Computed values

ThIr$_{2}$P$_{2}$ [P3$_{1}$21, #152]; GGA-PBE; formation energy -0.9 eV/atom
KMgSb [P4/nmm, #129]; rev-vdW-DF2; formation energy -0.6 eV/atom
BeZrF$_{6}$ [Fm-3m, #225]; GGA-PBE; formation energy -3.4 eV/atom
GdPtAu [Imm2, #44]; r2SCAN meta-GGA; formation energy -0.9 eV/atom
BaCaPb [P6$_{3}$/mmc, #194]; r2SCAN meta-GGA; formation energy -0.7 eV/atom
LuFe$_{4}$Hf$_{3}$O$_{12}$ [Cmcm, #63]; r²SCAN+U; formation energy -2.8 eV/atom
Fe$_{4}$Br$_{7}$F$_{3}$ [P1, #1]; r²SCAN+U+rVV10; formation energy -1.3 eV/atom
orthoferrite SmFeO$_{3}$; r²SCAN+U; formation energy -2.8 eV/atom [measured: formation enthalpy = -1367 kJ/mol (compiled experimental thermochemistry)]
TlLaAg2Te4 [P4mm], no spin; r²SCAN+rVV10; formation energy -0.7 eV/atom
Bi$_{2}$CdS$_{4}$ [C2/m, #12]; r²SCAN+rVV10; formation energy -0.6 eV/atom
InAs (indium arsenide) [I-42d, #122]; GGA-PBE; formation energy 0.0 eV/atom [measured: InAs (F-43m): formation enthalpy = -58.6 kJ/mol (298 K)]
LiBaAlSb$_{2}$ [P3m1, #156]; r2SCAN meta-GGA; formation energy -0.8 eV/atom
wurtz-stannite AgCd$_{2}$GaSe$_{4}$ [Pmn2$_{1}$, #31]; r²SCAN+rVV10; formation energy -0.6 eV/atom
ZrTiSb [I4/mmm, #139]; GGA-PBE; formation energy -0.6 eV/atom
GdNi$_{2}$Si$_{2}$ [I4/mmm, #139]; r2SCAN meta-GGA; formation energy -0.8 eV/atom
LaAu$_{2}$Al$_{3}$ [P6/mmm, #191]; GGA-PBE; formation energy -0.7 eV/atom
LaInTe$_{2}$ [I4$_{1}$md, #109]; HSE06 hybrid DFT; formation energy -1.3 eV/atom
KInP$_{2}$ [P-42$_{1}$m, #113]; r²SCAN+rVV10; formation energy -0.4 eV/atom
LiF [P63/mmc]; HSE06 hybrid DFT; formation energy -3.0 eV/atom [measured: LiF (Fm-3m): formation enthalpy = -616.9 kJ/mol (298 K, NIST-JANAF thermochemical tables)]
RbPbBr$_{3}$ (rubidium lead bromide) [Pnma, #62]; r2SCAN meta-GGA; formation energy -1.5 eV/atom
PtTh2Cl2 [R-3m]; r²SCAN+rVV10; formation energy -1.8 eV/atom
Cs2SrF4 [Pbam]; r2SCAN meta-GGA; formation energy -3.4 eV/atom
ScHfAl [P6$_{3}$/mmc, #194]; GGA-PBE; formation energy -0.3 eV/atom
LiIrCdH$_{6}$ [F-43m, #216]; r2SCAN meta-GGA; formation energy -0.3 eV/atom
LiBaAs [P6$_{3}$/mmc, #194]; HSE06 hybrid DFT; formation energy -1.1 eV/atom
Re$_{6}$PdAl$_{3}$ [P4/mmm, #123]; GGA-PBE; formation energy -0.2 eV/atom
Na$_{2}$Ca$_{2}$(O$_{2}$)$_{3}$ [I2$_{1}$3, #199]; r2SCAN meta-GGA; formation energy -1.7 eV/atom
BaPO$_{3}$ [P6$_{3}$mc, #186]; GGA-PBE; formation energy -2.6 eV/atom
FeO [C2/m]; r²SCAN+U; formation energy -1.3 eV/atom [measured: FeO (Fm-3m): formation enthalpy = -271.9 kJ/mol, or -1.409 eV/atom (298 K)]
CsFe2Cl7 [I4/mmm]; r²SCAN+U+rVV10; formation energy -1.2 eV/atom
Ti$_{2}$VMnOs$_{4}$ [P4/mmm, #123]; r2SCAN meta-GGA; formation energy -0.5 eV/atom
RbSnSb [Imm2, #44]; HSEsol; formation energy -0.3 eV/atom